{"formula": "hexagonal LiZnSb", "xc": "hybrid DFT (HSE06)", "computed minimum direct energy gap [eV]": 1.06, "computed E_g (with SOC) [eV]": 0.81}
{"formula": "CdSiP2 chalcopyrite", "xc": "hybrid DFT (HSE06)", "computed minimum direct energy gap [eV]": 1.98, "lab value": "smallest direct gap 2.75 eV (chalcopyrite, 300 K, electroreflectance)"}
{"formula": "CdI2-type HfS2", "xc": "hybrid DFT (HSE06)", "computed minimum direct energy gap [eV]": 2.74, "computed E_g (with SOC) [eV]": 1.74, "lab value": "band gap 2.0 eV (1T layered)"}
{"formula": "GaSiO3", "sg": "C2/c, monoclinic", "xc": "hybrid DFT (HSE06)", "computed minimum direct energy gap [eV]": 4.29}
{"formula": "CdSnAsP", "sg": "I2_12_12_1, orthorhombic", "xc": "hybrid DFT (HSE06)", "computed minimum direct energy gap [eV]": 0.75}
{"formula": "BaSr2O3", "sg": "P-3m1", "xc": "hybrid DFT (HSE06)", "computed minimum direct energy gap [eV]": 4.17, "density ρ [g/cm3]": 5.42, "energy relative to the most stable decomposition products [meV/atom]": 20}
{"formula": "Al5As3S3", "sg": "Pmm2, orthorhombic", "xc": "hybrid DFT (HSE06)", "computed minimum direct energy gap [eV]": 2.31, "computed E_g (with SOC) [eV]": 2.30, "density ρ [g/cm3]": 2.99, "energy relative to the most stable decomposition products [meV/atom]": 29}
{"formula": "strontium nickel oxide (SrNi4O8)", "sg": "R-3m, rhombohedral", "xc": "r2SCAN+U", "computed minimum direct energy gap [eV]": 0.52, "computed E_g (with SOC) [eV]": 0.52}
{"formula": "In8Rh(PF6)7F6", "sg": "P1, triclinic", "xc": "hybrid DFT (HSE06)", "computed minimum direct energy gap [eV]": 1.97}
{"formula": "scandium molybdenum oxide (Sc2MoO6)", "sg": "P4_2/mnm, tetragonal", "xc": "hybrid DFT (HSE06)", "computed minimum direct energy gap [eV]": 3.10}
{"formula": "zinc tantalum oxide (ZnTaO4)", "sg": "P-1, triclinic", "xc": "hybrid DFT (HSE06)", "computed minimum direct energy gap [eV]": 4.55}
{"formula": "zhangpeishanite (BaClF)", "xc": "hybrid DFT (HSE06)", "computed minimum direct energy gap [eV]": 6.81}
{"formula": "CuHg2AlSe4", "sg": "I-4", "xc": "hybrid DFT (HSE06)", "computed minimum direct energy gap [eV]": 0.84}
{"formula": "magnesium cadmium telluride (Mg4CdTe5)", "sg": "P3m1, trigonal", "xc": "hybrid DFT (HSE06)", "computed minimum direct energy gap [eV]": 2.49, "computed E_g (with SOC) [eV]": 2.20}
{"formula": "AgCuCdSiS4", "sg": "I-4", "xc": "HSE06+D3", "computed minimum direct energy gap [eV]": 2.28, "computed E_g (with SOC) [eV]": 2.27, "density ρ [g/cm3]": 4.58, "energy relative to the most stable decomposition products [meV/atom]": 11}
{"formula": "Ge7F16", "sg": "Cc, monoclinic", "xc": "hybrid DFT (HSE06)", "computed minimum direct energy gap [eV]": 5.79, "computed E_g (with SOC) [eV]": 5.79}